compound	symmetry	system	theory	result	observed
Ti$_2$O$_2$Te	I4/mmm, #139	-	r2SCAN+U	net magnetization 0.0 μB per atom	-
BaPbTi2O6	Amm2	-	r2SCANh	calculated band gap E$_g$ 3.5 eV	-
K2TaSbO6	P23	-	Boltzmann equation in r2SCAN	ratio of coherence conductivity κ$_c$ to total lattice thermal conductivity κ$_L$ at 300 K (BTE with the r2SCAN functional) 36.53 %; max/min LTC anisotropy at 300 K (DFT-r2SCAN + BTE) 1.00; lattice thermal conductivity along the least conductive direction at 300 K (r2SCAN) 1.40 W/mK; average frequency-normalised phonon linewidth at 300 K (Boltzmann transport, r2SCAN) 3.41 %; r2SCAN BTE lattice thermal conductivity at 300 K, averaged over x, y and z 1.38 W/mK	-
germanium(II) selenide	P6$_3$mc, #186	-	TASK	calculated band gap E$_g$ 0.2 eV	GeSe (orthorhombic, Pnma): band gap = 1.14 eV (single crystal)
BaBi$_3$O$_4$SeBr	P4/nmm, #129	-	r2SCAN	calculated direct band gap 0.58 eV	-
ScTaO4	Cmmm	-	r2SCAN	volume per atom 12 Å^3/atom	-
NiPt$_5$H$_2$	P$\bar{3}$m1, #164	no spin	r2SCAN	volume per atom 11 Å^3/atom	-
Sc2TcAl	Fm-3m	-	r2SCAN, with independent particles	imaginary part of the film's refractive index at 365 nm 3.22; thin-film refractive index (n) at λ = 365 nm 3.20	-